Computed values

Task: estimate the rVV10 result for V_Te⁰ (site 2 of 2) in NbMo3Se6Te2 in No. 156 (36-atom host supercell, chemical potentials taken from the elemental phases).
Answer: energy of formation 2.14 eV

Task: estimate the DFT-HSE06 result for the rubidium indium sulfide RbIn5S8 in No. 12.
Answer: calculated widest DOS gap near the Fermi level EF 2.358 eV and calculated electronic gap between occupied and empty levels 2.358 eV

Task: estimate the DFT-HSE06 result for the (100) facet of indium gallium nitride In4GaN5 in No. 44 (thickness t = 5.2 Å).
Answer: surface energy σ 1.54 J m⁻²

Task: estimate the DFT-HSE06 result for the (110) facet of Zn-Al compound ZnAl in No. 123 (thickness t = 6.0 Å).
Answer: calculated bandgap energy 0.00 eV

Task: estimate the DFT-HSE06 result for the (100) facet of W-Ag compound WAg in No. 67 (thickness t = 6.3 Å).
Answer: density of electronic states g(E) within roughly 0.2 eV on either side of the Fermi level 0.483 states/eV per atom

Task: estimate the PET-MAD-S 1.6 (machine-learned potential) result for the (11-20) surface of Sc2In2S in R-3m (7.0 Å film).
Answer: surface energy σ 0.93 J m⁻²

Task: estimate the r2SCAN+D4 result for a neutral In vacancy in InGa3Al4As8 in Pm (64-atom cell).
Answer: calculated widest DOS gap near the Fermi level EF 0.948 eV and calculated electronic gap between occupied and empty levels 0.000 eV

Q: What does DFT-PBEsol give for chalcopyrite CuInSe2 in I-42d?
A: The lattice parameter a is 5.776 Å and the c lattice constant is 11.59 Å.
In the lab, it shows a = 5.77, c = 11.54 Å (chalcopyrite).

Q: What does DFT-HSE06 give for F_O (site 1 of 3) in lithium manganese oxide Li3MnO4 in No. 31 (with 6.25% fluorine)?
A: The lattice parameter a is 6.245 Å, the b-axis lattice constant is 5.422 Å, the c lattice constant is 4.938 Å, the mean dopant–nearest-neighbour distance is 1.904 Å and the per-atom volume change ΔV/V0 is 0.844 %.

Task: estimate the r2SCAN+SOC result for Zn_Ga (site 2 of 2) in indium gallium aluminum antimonide InGaAl2Sb4 in No. 38 (on 1 of 4 sublattice sites) (remark: doubtful: it includes the strain energy of another functional's geometry).
Answer: substitutional energy 0.44 eV

Q: What does HSEsol give for the (10-10) facet of zirconium rhodium arsenide ZrRhAs in No. 189 (thickness t = 22.9 Å) (remark: doubtful: the cell's symmetry or starting geometry may have kept it from a lower structure)?
A: The E_vac − EF is 3.58 eV.

Task: estimate the optB88-vdW result for the (100) facet of sodium palladium selenide Na2PdSe2 in No. 36 (thickness t = 3.7 Å).
Answer: calculated minimum direct band gap 1.210 eV

Task: estimate the DFT-r2SCAN result for the (010) facet of barium strontium rhenium oxide Ba2SrReO6 in No. 12 (thickness t = 6.0 Å).
Answer: mean nearest-neighbour distance 2.097 Å, z_max − z_min of the slab's atomic positions 4.777 Å and separation of the closest pair of atoms 1.793 Å

Task: estimate the DFT-HSE06 result for Cu8GaSi2 in Immm.
Answer: density of electronic states g(E) within roughly 0.4 eV on either side of the Fermi level 0.221 states/eV per atom

Task: estimate the DFT-PBEsol result for Ga_Cd (site 1 of 4) in Mg3Cd4Se2Te5 in No. 1 (on 1 of 8 sublattice sites).
Answer: substitutional energy 0.95 eV

Task: estimate the DFT (LDA) result for α-MgCl2 in R-3m (remark: doubtful: it relaxed to a cell whose proportions differ from the given one's by over 8%).
Answer: V/N 20.9 Å^3/atom
When it is measured, the volume is 21.88 Å³/atom (diffraction).